LaPt4In (F-43m), (110) surface; r2SCAN+rVV10; surface energy γ: 1.54 J/m²
LiScO2 (No. 141); r2SCAN; average volume per atom: 10.1 Å3/atom
GaAs containing 10^20.58 Be atoms/cm³, grown at 900 °C and anion richness 0.6 (0 = anion-poor, 1 = anion-rich); HSE (33% exact exchange) with PBEsol spin-orbit shift; acceptor transition level relative to the VBM: 0.0205 eV
Rh3Si2Te4 (P21/c); r2SCAN; heat of formation: -0.50 eV atom⁻¹
Be4TeSe3 (No. 121); vdW-DF-cx; heat of formation: -0.69 eV atom⁻¹
YZrF7 (No. 102), element: F, temperature: 800, vacancies: 0; PET-MAD corrected by r2SCAN, by classical dynamics; log₁₀ F tracer diffusivity (or upper bound) in the defect-free crystal at 800 K from MD with a DFT-corrected potential: -5.90 cm²/s; base-10 logarithm of the partial ionic conductivity of fluorine at 800 K with no defects introduced (value or upper bound): -1.16 log₁₀ of S/cm; E_a for F diffusion (perfect lattice, DFT-corrected MLIP-MD): 0.30 eV
ZnS3 (No. 113), neutral vacant zinc site, at the Zn-rich extreme; r2SCAN; E_f: 2.88 eV
CaRhSi (210) (No. 198); r2SCAN; surface energy γ: 1.10 J/m²
YAgO2 (No. 166); HSE06; theoretical band gap: 3.83 eV
Ir3V (L12, V richness 0.89); PBE surface energies in the Wulff construction; {100} facet fraction: 13.8 %; percentage of dominant facets: 55.5 %
Pd3Tl (111) (No. 221); r2SCAN+rVV10; surface energy γ: 1.33 J/m²
ZrVSb (P4/nmm), (112) surface; r2SCAN+rVV10; work function Φ: 4.00 eV
CsCaBi (No. 129); HSE06; theoretical direct band gap: 1.81 eV
Si: the Si(001) surface with 1 C, 1 O and 2 H added, structure 57e422; PBEsol; energy referenced to the starting point: 0.18 eV
B2 VRu (Pm-3m), no spin; r2SCAN+rVV10; average volume per atom: 13.2 Å3/atom [observed: VRu (Pm-3m): volume 13.37 Å³/atom (diffraction)]
Zr2Ir2Zn (Immm), (101) surface; r2SCAN; surface energy γ: 1.83 J/m²